Computed values

Compound	Space group	System	Theory	Remark	Result	experiment
cristobalite-type GeO₂	P4₁2₁2, #92	-	PBEsol+D3(BJ)	without LO-TO splitting	top optical phonon 839 cm-1	GeO2 (rutile, P42/mnm): highest zone-centre phonon = 870 cm⁻¹ (B2g Raman)
Ga2PSb	R3m	-	DFT (PBEsol)	without LO-TO splitting	top optical phonon 342 cm-1	-
ordered In₀.₅Ga₀.₅P	Pmn2₁, #31	-	PET-OMAD-S+D3(BJ) (machine-learned potential)	-	volume 22.0 Å³/atom	-
HfSSe	-	two-dimensional crystal	DFT (LDA)	without LO-TO splitting	top optical phonon 315 cm-1	-
InCuPCl	I2₁2₁2₁, #24	+1% biaxial strain parallel to (001)	DFT (PBEsol)	doubtful	mean in-plane stress, positive in tension 0.580 GPa	-
RhTi5Al6	P4/mmm	-	DFT (r2SCAN)	-	density of states within about 0.4 eV of the Fermi level 0.726 states/eV per atom	-
Sn₂NiAg	P-3m1, #164	-	DFT (PBE)	-	lattice constant a 4.149 Å; lattice constant c 5.486 Å; density 8.202 g/cm³; mean distance to the nearest neighbour 2.666 Å	-
AlIn₅P₆	P-4m2, #115	P = 1.5 GPa	DFT (PBEsol)	-	lowest optical phonon at the zone centre (negative if imaginary) 46.43 cm⁻¹	-
Al₂RhIr	P4/mmm, #123	-1% biaxial strain parallel to (001)	DFT (PBEsol)	-	lowest optical phonon at the zone centre (negative if imaginary) 125.2 cm⁻¹	-
omega-Hf	-	-	DFT (PBE)	-	transverse speed of sound in a polycrystal 2.142 km/s; elastic Debye temperature 252.2 K	Hf (P63/mmc): Debye temperature = 252 K (compiled low-temperature limit); Hf (hcp, P63/mmc): transverse speed of sound = 2000 m/s
MoVN₂	P4/mmm, #123	-	DFT (PBEsol)	-	lattice constant a 2.974 Å; lattice constant c 4.189 Å; density 7.839 g/cm³; mean distance to the nearest neighbour 2.094 Å; shortest distance from Mo to its first shell of neighbours 2.094 Å; longest distance from Mo to its first shell of neighbours 2.103 Å	-
PbSi₃C₂Ge₂	Cmm2, #35	P = 5 GPa	PET-OMat-S (machine-learned potential)	-	volume 16.5 Å³/atom	-
HfGeO4	Cmmm	-	HSE03	-	calculated band gap 3.14 eV	-
WMoO6	P4/n	-2% uniaxial strain along [100]	PET-OMat-S (machine-learned potential)	-	volume 13.9 Å³/atom	-
NbMo3Se8	Pmm2	-2.25% biaxial strain in the (001) plane, other dimensions held	PBE+D3(BJ)	-	energy relative to the unstrained cell 9.994 meV/atom; mean in-plane stress, positive in tension -3.623 GPa	-
InAl2P2As	P3m1	-	PET-OMat-S (machine-learned potential)	-	volume 23.5 Å³/atom	-
Pb2TiVS6	Pmm2	+0.8% biaxial strain in the (001) plane	DFT (LDA)	-	net moment 0.09 μB/atom	-
Sc3AlN4	Pmmm	-0.75% biaxial strain in the (100) plane	DFT (r2SCAN)	without LO-TO splitting	top optical phonon 705 cm-1	-
CdLuGe	P6₃mc, #186	-	PET-MAD-S 1.6 (machine-learned potential)	-	lowest optical phonon at the zone centre (negative if imaginary) 42.18 cm⁻¹	-
PbSb2O6-type CaSb2O6	P-31m	-	MACE-MPA-0 (machine-learned potential)	-	energy of formation -2.09 eV/atom	-
ordered Zr₀.₅Ti₀.₅Si₂	F222, #22	-	PET-OMat-S (machine-learned potential)	-	energy of formation -0.51 eV/atom	-
AlBAs2	Amm2	-	PBE+D3(BJ)	-	volume 20.8 Å³/atom	-
Al4P2AsSb	P-42m	-2.4% uniaxial strain along [110]	PBE+D3	-	volume 23.3 Å³/atom	-
ordered Cd₀.₂Zn₀.₈Se	I-4m2, #119	-	DFT (LDA)	-	mean electron mass 0.08 m_e	-